Simulation summary

Sc2SeTe2 (space group R3m) / HSE / calculated Eg^dir: 1.877 eV
Cs2PdZnBr6 (space group I4/mmm) / HSE / calculated Eg^dir: 2.606 eV / median energy of optical transitions: 8.363 eV
triclinic C8H7ClO2Ru (space group P-1) / B1WC / calculated Eg^dir: 3.986 eV
CsMg2Cd2As3 (space group Pmmm) / AM05 / calculated Eg^dir: 0.631 eV
tetragonal CaTaNO2 (space group P4mm) / HISS+SOC / calculated Eg^dir: 4.131 eV / Voigt–Reuss–Hill shear modulus: 58.66 GPa / modulus of elasticity (Hill average): 150.2 GPa / elastic stiffness constant C11: 345.9 GPa / elastic stiffness constant C12: 78.99 GPa / elastic stiffness constant C13: 110.1 GPa; vs measured: CaTaNO2 (Pnma): optical gap 2.4 eV (powder, diffuse reflectance onset)
orthorhombic C2H6I5SeTa (space group Cmc21) / rVV10 / calculated Eg^dir: 1.090 eV
trigonal Sc2In3AlN6 (space group P3m1) / HSE / calculated Eg^dir: 2.635 eV
AlSbSSe3 (space group P1) / HISS+SOC / calculated Eg^dir: 2.998 eV
monoclinic ZrPtS3Se (space group Pm) / vdW-DF-cx / calculated Eg^dir: 0.802 eV
TlSe-type In0.5Ga0.5Se, +2.4% uniaxial strain along [110], other dimensions held / BEEF-vdW / calculated Eg^dir: 0.229 eV
rhombohedral Ti2Si5C7 (space group R3m) / HSE / calculated Eg^dir: 1.920 eV
orthorhombic LaSO (space group Cmce) / B3PW91 / calculated Eg^dir: 3.608 eV
chalcopyrite CdGeP2 / HSE / calculated Eg^dir: 1.724 eV / median energy of optical transitions: 4.858 eV; vs measured: band gap 1.8 eV
tetragonal Ag2MgSiO4 (space group I-4), at 8 GPa / WC / calculated Eg^dir: 1.054 eV
zinc-blende MgSe, -1.5% biaxial strain in the (001) plane / HSE / calculated Eg^dir: 3.647 eV / median energy of optical transitions: 7.406 eV / energy relative to the unstrained structure: 1.871 meV atom⁻¹ / mean biaxial stress (tension positive): -0.777 GPa; vs measured: unstrained MgSe (zinc blende, F-43m): band gap 4.05 eV (300 K)
triclinic Mg3Zn3S5Se (space group P1) / HSEsol / calculated Eg^dir: 3.605 eV